Calculated properties

InAlN2 [Pmc21]
functional: r2SCAN+rVV10
volume: 12.7 A^3/atom

Ca3CdO4 [Pmmn]
functional: Boltzmann equation in the hybrid HSE06
fractional contribution of the wave-like channel to κph at T = 300 K (BTE, HSE06 force constants): 2.61 %
lattice thermal conductivity anisotropy ratio κ_max/κ_min at 300 K (BTE, HSE06): 2.73
lowest principal lattice thermal conductivity (LTC) at 300 K from an HSE06 phonon BTE calculation: 8.63 W/(m K)
HSE06 mean relative line width of the phonon modes at 300 K from the Peierls-Boltzmann equation: 2.11 %
Tr(κph)/3 at 300 K at the HSE06 level: 14.0 W/(m K)

Mg2Cd3Se5 [I-4m2], (101) surface
functional: r2SCAN
surface energy γ: 0.51 J/m2

Cu8In [P-31m, No. 162], spin-orbit: if heavy
functional: r2SCAN
phonon-limited electrical resistivity at 300 K in the lowest-resistivity direction: 3.60 μΩ-cm
ratio of the largest to the smallest principal resistivity: 1.08
phonon-limited resistivity at 77 K from the Ziman formula (r2SCAN, including any spin-orbit correction): 0.65 μΩ-cm
relative increase in electron-phonon resistivity with temperature at 300 K in r²SCAN (spin-orbit correction included, if any): 0.354 % per K
Drude momentum relaxation time of electrons at 300 K in r2SCAN, with any spin-orbit coupling correction included: 19.2 fs
unscreened free-carrier plasma energy (r2SCAN meta-GGA, any SOC correction included): 8.31 eV

Y2Ge [P-62m], (11-20) surface
functional: r2SCAN
surface energy γ: 1.15 J/m2

Zr2ZnN [P6_3/mmc, No. 194]
functional: PBEsol
G: 79 GPa
Young's modulus E: 198 GPa

Pb2MgO5 [Cmcm, No. 63]
functional: r2SCAN
maximum directional lattice thermal conductivity at 300 K from the Boltzmann transport equation with r2SCAN: 6.07 W/(m K)

Pt3Te2 [Cmcm, No. 63]
functional: r2SCAN
total magnetic moment per atom: 0.00 μB/atom

TlCuTiS3 [Cmc2_1, No. 36]
functional: r2SCAN+rVV10
volume: 20.0 A^3/atom

CaTe3O8 [C2/c, No. 15], gap: HSE06, wavelength: 589, thickness: 500
functional: r2SCAN with independent particles and HSE06's gap
spread in the absorption edge across light polarizations: 0.23 eV
abs. coeff. (589 nm): 0.00 per μm
photovoltaic efficiency limit for an absorber thickness of 500 nm: 0.2 %
IPA optical dielectric constant: 4.41
Abbe number (νd): 22.4

RbNi4As3 [P4/mmm, No. 123]
functional: r2SCAN+rVV10
total magnetic moment per atom: 0.00 μB/atom

Ta2N [P-3m1]
functional: r2SCAN
bulk modulus B0: 292 GPa
experiment: Ta2N (phase not stated): bulk modulus 360 GPa

Nd5ZnSe4 [I4/m, No. 87]
functional: r2SCAN+rVV10
volume: 26.6 A^3/atom

dysprosium orthoniobate [I4_1/a, No. 88]
functional: r2SCAN
ion-clamped dielectric constant: 4.45
lowest zone-center optical phonon frequency: 106 cm^-1
maximum phonon frequency ω_max at Γ (with NAC): 830 cm^-1
average frequency of the IR-active modes: 178 cm^-1

HfZr2 [P6/mmm, No. 191], (20-21) facet
functional: r2SCAN
electron work function: 3.19 eV

KY(SeO3)2 [Pnma, No. 62]
functional: r2SCAN
bulk modulus B0: 32 GPa

LuZr2N3 [Immm, No. 71]
functional: the bands' velocities (r2SCAN, with PBEsol's spin-orbit correction)
unscreened free-carrier plasma energy (r2SCAN meta-GGA, any SOC correction included): 6.85 eV

Dy3BiO4Cl4 [Amm2]
functional: r2SCAN+rVV10
formation enthalpy: -3.03 eV atom⁻¹

hexagonal dimanganese phosphide
functional: r2SCAN
bulk modulus B0: 111 GPa

ScVO2(SeO3)2 [P2_1/c, No. 14]
functional: HSE06
formation enthalpy: -1.86 eV atom⁻¹

PbMg2O4 [Fd-3m, No. 227]
functional: r2SCAN
total magnetic moment per atom: 0.00 μB/atom

Ag2SnTe2Se [Cmc21]
functional: r2SCAN+rVV10
density: 5.96 g/cm3
E_compound − E_competing phases: 56 meV/atom
cohesive energy Ec: 3.05 eV atom⁻¹

Ti3GaN [Cmcm, No. 63], (010) facet
functional: r2SCAN
surface energy γ: 2.42 J/m2

CaCuGa4 [Cmcm, No. 63], (112) facet
functional: r2SCAN
electron work function: 4.01 eV

La3O3Se [R-3, No. 148]
functional: r2SCAN+rVV10 with the gap of HSE06, with independent particles
film k at 193 nm: 1.17
real part of the film's complex refractive index at 193 nm: 2.36

MgCuAs [Pnma, No. 62]
functional: r2SCAN
volume: 16.2 A^3/atom
experiment: volume 16.40 Å³/atom (diffraction)

CdZnSi2P4 [I-4, No. 82]
functional: HSE06
formation enthalpy: -0.32 eV atom⁻¹

SrY2Se4 [Pnma, No. 62]
functional: r2SCAN
volume: 27.9 A^3/atom

CaRh6B4 [P6/mmm, No. 191]
functional: r2SCAN
density: 7.66 g/cm3
E_compound − E_competing phases: 68 meV/atom
cohesive energy Ec: 5.87 eV atom⁻¹
electronic DOS g(EF): 0.29 per eV per atom

BeCdGe2P4 [I-4, No. 82]
functional: derived from AMSET without the carriers' screening of phonons (r2SCAN's bands fitted to HSE06's, with spin-orbit coupling), and from the phonons' Boltzmann equation (r2SCAN)
ZT_max (p-type, T = 300 K, calculated κph): 0.032

MgZn3O4 [Cm, No. 8]
functional: fully quasi-harmonic phonons in HSE06 (with r2SCAN's k-mesh correction)
mean linear thermal expansivity at T = 300 K from fully quasi-harmonic HSE06 phonons: 5.0 ×10⁻⁶ K⁻¹

Hf5GaSn3 [P6_3/mcm, No. 193]
functional: PBEsol
total magnetic moment per atom: 0.00 μB/atom